DFT results

InGeTe2 (space group R-3m) by r²SCAN+rVV10 → density 6.60 g/cm³, energy above competing phases 91 meV/atom, cohesive energy 3.12 eV/atom, states at Fermi level 0.38 per eV per atom
B2PN (space group I-42d) by r2SCAN → calculated band gap 2.7 eV
Li3Mn3Sn2 (space group Pn-3m) by r2SCAN → density 5.10 g/cm³, energy above competing phases 74 meV/atom, cohesive energy 2.82 eV/atom, states at Fermi level 0.33 per eV per atom
Sr6Ca2YO9(2-1-12) surface (space group P-31m) by r²SCAN+rVV10 → work function 3.0 eV
PbLa2Te4 (space group I-42d) by optB86b-vdW → volume 32 Å³ per atom
Cu3AgP8 (space group P1) by HSE06 → calculated band gap 1.4 eV
TaOI3 (space group P21/m), element: O by BSE on r²SCAN → depth of the O K edge's first peak under the conduction band by the Bethe-Salpeter equation 0.8 eV, linear dichroism of the O K edge 5.22 Mb
MgCr2O4 (space group Fd-3m) by r2SCAN → mean linear thermal expansion at 300 K in the full quasi-harmonic approximation by r2SCAN 4.7 10⁻⁶/K, share of the positive part of the expansion at 300 K that modes with a negative Grüneisen parameter cancel, by r2SCAN 4 %, ratio of the lattice thermal conductivity to the linear expansion at 300 K in r2SCAN 11.80 MW/m [measured: linear thermal expansion coefficient 7.9 10⁻⁶/K (298 to 1273 K)]
Cd8SbAsP2I4 (space group P-4) by Boltzmann equation in r²SCAN+rVV10 → share of the lattice thermal conductivity that is tunnelling between modes at 300 K by the Boltzmann equation in r2SCAN 21.00 %, ratio of the best direction's lattice thermal conductivity to the worst's at 300 K by the Boltzmann equation in r2SCAN 1.02, lattice thermal conductivity in its worst direction at 300 K by the Boltzmann equation in r2SCAN 0.60 W/(m K), mean width of the phonons, as a share of their frequency, at 300 K by the Boltzmann equation in r2SCAN 6.00 %, mean lattice thermal conductivity in r2SCAN with dispersion forces at 300 K 0.60 W/(m K)
MoBS3 (space group P-3m1) by r²SCAN+rVV10 → volume 16 Å³ per atom
KRhSe2 (space group R-3m) by r²SCAN+rVV10 → density 5.54 g/cm³, energy above competing phases -60 meV/atom, cohesive energy 3.91 eV/atom
Zn2GeON2 (space group I-4m2), temperature: 300, grain: 20 by r2SCAN → lattice thermal conductivity in its best direction at 300 K by the Boltzmann equation in r2SCAN 56.49 W/(m K), mean lattice thermal conductivity with one isotope of each element at 300 K by the Boltzmann equation in r2SCAN 57.67 W/(m K), share of the heat-carrying phonons' scattering that is by four-phonon collisions at 300 K by the Boltzmann equation in r2SCAN 6.6 %, free path beyond which half of the heat is carried at 300 K by the Boltzmann equation in r2SCAN 251.9 nm, lattice thermal conductivity along a at 300 K by the Boltzmann equation in r2SCAN 56.49 W/(m K), lattice thermal conductivity along b at 300 K by the Boltzmann equation in r2SCAN 56.49 W/(m K)
AgAu2NbTe4 (space group P-42m) by r²SCAN+rVV10 → shear modulus 16 GPa, Young's modulus 40 GPa
Mg15CoO16 (space group P4/mmm) by r²SCAN+U → energy above competing phases 1 meV/atom
HfTe2O8 (space group P21) by r²SCAN+rVV10 → shear modulus 86 GPa, Young's modulus 211 GPa
Ti3O5 (space group C2/m) by r2SCAN → volume 11 Å³ per atom [measured: Ti3O5 (Cmcm): volume 10.77 Å³/atom (diffraction)]
Be2ZnPo3 (space group Fdd2) by HSE06 → calculated band gap 1.7 eV
Zn3GaAl4 (space group R-3m) by PBEsol → shear modulus 22 GPa, Young's modulus 60 GPa
La4Ga6O15 (space group Ima2) by r2SCAN → bulk modulus 130 GPa
ZrNH (space group P-62m) by r2SCAN → energy of formation -1.4 eV per atom
As2Se2S (space group P21) by r²SCAN+rVV10 → calculated band gap 1.4 eV [measured: As2Se2S (amorphous): optical gap 1.94 eV]
Ga3AsS3 (space group Pmn21) by r²SCAN+rVV10 → net moment 0.0 μB per atom
NdNiAl4Ge2 (space group R-3m) by r2SCAN → root-mean-square Fermi velocity 6.97 10⁵ m/s, ratio of the middle to the lowest plasma frequency 1.4
Mg3Rh4Al(101) surface (space group I41/amd) by r2SCAN → surface energy 1.9 J/m²